DFT results

r2SCAN+D3(BJ) predicts that CdI2-type HfS2 (uniaxial strain ε = +2% along [0001]) has an electron effective mass of 0.61 electron masses. SOGGA11-X gives tetragonal CdInGaGeN4 [I-4] (uniaxial strain ε = -1% along [100]) a calculated band gap of 3.59 eV. r2SCAN meta-GGA predicts that monoclinic RuZr5N5 [C2/m] (uniaxial strain ε = +1.5% along [100]) (remark: doubtful) has an energy relative to the unstrained cell of 1.352 meV/atom. HSE06 hybrid DFT predicts that rhombohedral Li2CaAg2Sb2 [R-3m] (remark: doubtful: it includes the strain energy of another functional's geometry) has a formation energy of -0.64 eV per atom. r2SCAN+D3(BJ) gives triclinic C14H14N4S6 [P-1] a formation energy of -0.04 eV per atom. DFT-LDA gives monoclinic Al4N3P [Cm] a formation energy of -1.14 eV per atom. DFT (PBEsol) gives rhombohedral Mo7Co6 [R-3m] (uniaxial strain ε = +4.5% along [1-100]) a density of states within about 0.4 eV of the Fermi level of 1.065 states/eV per atom, an energy relative to the unstrained cell of 24.17 meV/atom and a uniaxial stress, positive in tension of 13.81 GPa. AM05+U predicts that cubic MgYIr4 [F-43m] has a volume of 16.8 Å³ per atom. r2SCAN meta-GGA predicts that cubic Pd2CuIn [Fm-3m] has a calculated band gap of 0.00 eV. HSE06 hybrid DFT predicts that tetragonal Ag4Bi3SbO4S4 [I4mm] (remark: doubtful: it includes the strain energy of another functional's geometry) has a formation energy of -0.60 eV per atom. HSE06+D3 gives orthorhombic SiH3Cl [Cmc2_1] (at a pressure of 1 GPa) an electron effective mass of 0.70 electron masses. r2SCAN meta-GGA predicts that baddeleyite-type TiO2 [P2_1/c] (same cell size and shape as VO2) has a calculated smallest direct gap of 2.602 eV. In the lab, unstrained TiO2 (anatase, I41/amd) shows a smallest direct gap of 3.98 eV (experiment quoted from earlier work). r2SCAN meta-GGA gives orthorhombic Rb2CuPo2 [Ibam] (biaxially strained by +0.5% in the (001) plane) a lattice constant a of 7.654 Å, a lattice constant b of 14.98 Å, a lattice constant c of 7.091 Å, a density of 5.331 g/cm³, a mean distance to the nearest neighbour of 3.091 Å and a shortest distance from Po to its first shell of neighbours of 2.714 Å. rVV10 gives urea (CH4N2O) [P-42_1m] a lowest optical phonon at the zone centre (negative if imaginary) of 38.61 cm⁻¹. SevenNet-l3i5 (machine-learned potential) predicts that hexagonal V2PtPdGa2 [P-6m2] (remark: not the ground state; without LO-TO splitting) has a highest zone-center phonon of 227 cm⁻¹. PET-OMAD-S (machine-learned potential) gives orthorhombic B5PN2Sb2 [Imm2] (remark: without LO-TO splitting) a highest zone-center phonon of 889 cm⁻¹. HSE06 hybrid DFT predicts that tetragonal MgGa2GeN4 [I-42m] has a calculated band gap of 3.50 eV. MS1 predicts that monoclinic Hg3ZrSe2Br6 [P2_1/c] (remark: doubtful: it includes the strain energy of another functional's geometry) has a formation energy of -0.89 eV per atom. HSE06 hybrid DFT gives hexagonal YRh3Si2 [P6/mmm] a density of states within about 0.2 eV of the Fermi level of 0.203 states/eV per atom. MS1 predicts that cubic TlHgF3 [Pm-3m] has a median energy of the optical transitions of 7.096 eV. TM gives Ba2ScS4 [I4/mmm] (remark: doubtful: the average over energy may be far from the value at the Fermi level itself, and can even change the other way) a density of states within about 0.2 eV of the Fermi level of 1.074 states/eV per atom. r2SCAN+D3(BJ)-ATM predicts that 4H-GeC has an electron effective mass of 0.36 electron masses. SevenNet-0 (machine-learned potential) gives AgSn2Se3 [Immm] a formation energy of -0.35 eV per atom. DFT (PBEsol) gives cubic Zn6TiO8 [Fm-3m] a volume of 10.3 Å³ per atom. DFT (PBEsol) gives monoclinic AlGaNb2O8 [Cm] (uniaxial strain ε = -0.5% along [001]) an energy relative to the unstrained cell of 0.251 meV/atom and a uniaxial stress, positive in tension of -1.140 GPa. vdW-DF-cx gives hexagonal Mn4C2PSe [P-6m2] a magnetic moment of 1.03 μB per atom. HSE06 hybrid DFT predicts that hexagonal ZnAt2 [P6_3mc] has a calculated band gap of 2.06 eV. DFT-LDA predicts that tetragonal K2VFCl4 [P4/mmm] (remark: doubtful: it includes the strain energy of another functional's geometry) has a formation energy of -2.07 eV per atom. HSE06 hybrid DFT gives trigonal Na2ThSb2 [P-3m1] an electron effective mass of 0.60 electron masses. DFT (PBEsol) predicts that D0a MoNi3 has a reflectance at 589 nm of 65.37 %, a refractive index at 589 nm of 4.946, an extinction coefficient at 589 nm of 4.666 and a refractive index at 193 nm of 0.990. OFR2 gives tetragonal Ti2VPtN [P4/mmm] (-1.5% biaxial strain in (110), no Poisson relaxation) a density of states within about 0.2 eV of the Fermi level of 0.583 states/eV per atom, an energy relative to the unstrained cell of 11.05 meV/atom and a mean in-plane stress, positive in tension of -9.197 GPa. r2SCAN meta-GGA gives tetragonal Si [P4_32_12] a volume of 18.3 Å³ per atom. In the lab, Si (Fd-3m) shows a volume of 20.02 Å³/atom (298 K, diffraction).